Computed values

Calculations on Cd3GaIn2P3Se3 (space group No. 8) (under 3 GPa) with DFT-PBEsol yield a softest optical mode frequency at q = 0 (negative if unstable) of 37.71 1/cm.
Calculations on Hf2HgTi (space group No. 123) (lattice parameters set to MgHf2Ti values) with DFT-r2SCAN (remark: doubtful) yield a DOS near EF (about ±0.2 eV) of 0.809 states/eV per atom.
Calculations on CaI4K2 (space group No. 12) with DFT-r2SCAN yield a calculated density of 3.497 g/cm³, a mean nearest-neighbour (NN) spacing of 3.258 Å, a cell length a of 15.36 Å, a lattice parameter b of 4.599 Å, a c lattice constant of 9.785 Å and a conventional unit-cell parameter β of 120.7 °.
With GFN1-xTB (tight binding), we obtain for AgBrCl (space group No. 11) (uniaxial strain ε = +1% along [010]) (remark: doubtful: it relaxed to a cell whose proportions differ from the given one's by over 8%) a DOS near EF (about ±0.2 eV) of 0.783 states/eV per atom, a strain energy Es of 0.506 meV/atom and a uniaxial stress (tension positive) of 0.463 GPa.
In the lab, Cd0.5Zn0.5S0.5Se0.5 (wurtzite, P63mc) shows a band gap of 2.43 eV (film, 300 K, optical transmission). Calculations on CdSSeZn (space group No. 8) with M06-SX yield a calculated VBM–CBM gap of 2.20 eV.
Calculations on CGe5Si2 (space group Pmm2) with PET-OMat-S (machine-learned potential) yield a formation energy per atom of 0.25 eV per atom.
Calculations on Au2SnZn (space group No. 6) with optB86b-vdW yield a DOS near EF (about ±0.2 eV) of 0.322 states/eV per atom and a mean Fermi velocity ⟨vF⟩ of 8.844 10⁵ m/s.
Calculations on Sc5In (space group P-62m) with DFT-PBEsol yield a resistivity ρ at 300 K of 128.0 uOhm cm.